Computed values

Formula & Space group & Case & Functional & Remark & Result & expt. \\
\hline
(110)-oriented Ta3VW2 surface & P4/mmm & 4.5 Å slab & GGA-PBEsol & - & calculated Eg 0.0 eV & - \\
TaP & I41md & Zr_Ta center, substituted fraction x = 1/18 & r2SCAN meta-GGA & doubtful: the k-mesh, or the interpolation on it, may be too coarse & lattice parameter c 11.45 Å & - \\
RhTeCl & C2/m & 2D form, number of layers: 3 & optB88-vdW & - & calculated direct gap Eg,dir 0.844 eV & bulk RhTeCl (C2/m): band gap 0.7 eV (295 K, transmission EELS excitation onset) \\
La2WMoC3 & Cm & - & rev-vdW-DF2 & - & density of states within about 0.2 eV of the Fermi energy 0.381 states/eV per atom & - \\
MoAl5 & R-3c & - & HSE06 hybrid DFT & - & density of states within about 0.4 eV of the Fermi energy 0.207 states/eV per atom & - \\
Na3Mn2SbO6 & C2/m & - & HSE06 hybrid DFT & - & lattice parameter a 5.493 Å; lattice parameter b 9.481 Å; lattice parameter c 5.711 Å & a = 5.49, b = 9.484, c = 5.711 Å (298 K, powder X-ray diffraction, on the paper's own axes) \\
(0001)-oriented Mg3Au2Ag2 surface & R-3m & 20.1 Å slab & HISS & doubtful & density of states within about 0.2 eV of the Fermi energy 0.221 states/eV per atom & - \\
Ta2NbRu3GeSi2 & Amm2 & - & r2SCAN meta-GGA & - & calculated density 10.98 g/cc; average distance from each atom to its closest neighbor 2.512 Å; lattice parameter a 3.852 Å; lattice parameter b 10.96 Å; lattice parameter c 6.351 Å; average distance between Ta and its 15 nearest neighbours 2.956 Å & - \\
Ca2GaGeAs & P21/m & - & GGA-PBEsol & - & density of states within about 0.2 eV of the Fermi energy 0.150 states/eV per atom; modulus of rigidity (Hill average) 20.24 GPa; E_VRH 50.67 GPa; Poisson's ratio (Hill) 0.252; polycrystalline longitudinal sound velocity 3.919 km s⁻¹; speed of sound (shear waves, polycrystal) 2.257 km s⁻¹ & - \\
Sn2SSe3 & P-1 & - & r2SCAN+D3(BJ) & - & calculated Eg 0.7 eV & - \\
TaTi2C3 & P-3m1 & - & HSE06 hybrid DFT & doubtful: it includes the strain energy of another functional's geometry & E_f -1.0 eV atom⁻¹ & - \\
Zr2Fe3Si & P63/mmc & Hf substituting for Zr, 25% Hf & DFT-LDA & - & density of states within about 0.4 eV of the Fermi energy 0.784 states/eV per atom; degree of spin polarisation around EF -17.87 %; total spin magnetic moment of the cell 7.364 μB; largest local magnetic moment (spin contribution) 1.414 μB & - \\
AuSbS2 & P-1 & (001) surface, 11.9 Å film & HSE06 hybrid DFT & - & electron affinity 4.2 eV & - \\
Al5As2Sb3 & R3m & neutral As_Sb center (site 2 of 3), 40-site supercell, all Δμ = 0 relative to the elemental phases & AM05 & doubtful: it includes the strain energy of another functional's geometry & energy of formation -0.6 eV & - \\
Zr2WMoS8 & Pmm2 & neutral F_i center, 24-site supercell, all Δμ = 0 relative to the elemental phases & PET-MAD-S 1.6 (machine-learned potential) & doubtful: it includes the strain energy of another functional's geometry & energy of formation -1.4 eV & - \\
Ag2CuSn & P4/mmm & neutral Cu_Sn center, 32-site supercell, all Δμ = 0 relative to the elemental phases & GGA-PBEsol & doubtful & energy of formation 0.4 eV & - \\
(110)-oriented Pd8Zn2Sb surface & C2/m & 3.9 Å slab & vdW-DF-cx & doubtful & density of states within about 0.2 eV of the Fermi energy 0.516 states/eV per atom & - \\
SrMgZn & P-6m2 & Al substituting for Zn, 1 in 12 & r2SCAN+D3(BJ) & - & density of states within about 0.4 eV of the Fermi energy 0.706 states/eV per atom & - \\
MnFe4PdNi4 & P4mm & - & r2SCAN meta-GGA & - & density of states within about 0.4 eV of the Fermi energy 0.607 states/eV per atom; degree of spin polarisation around EF -53.66 %; largest local magnetic moment (spin contribution) 3.706 μB & - \\
CuAgIn2Te4 & Pm & - & BEEF-vdW & - & density of states within about 0.4 eV of the Fermi energy 0.117 states/eV per atom & - \\
(001)-oriented YbBr2 surface & Pbcn & 10.8 Å slab & r2SCAN meta-GGA & - & surface energy per unit area 0.3 J m-2 & - \\
PtGaSi & P4/nmm & - & r2SCAN meta-GGA & - & E_f -0.6 eV atom⁻¹ & - \\
La2YNi & Pnma & neutral La-on-Y antisite, 32-atom cell, from the pure elements & r2SCAN meta-GGA & - & energy of formation 0.0 eV & - \\
Sr2Pd2Si3Ge3 & C2 & - & GGA-PBEsol & - & E_f -0.6 eV atom⁻¹ & - \\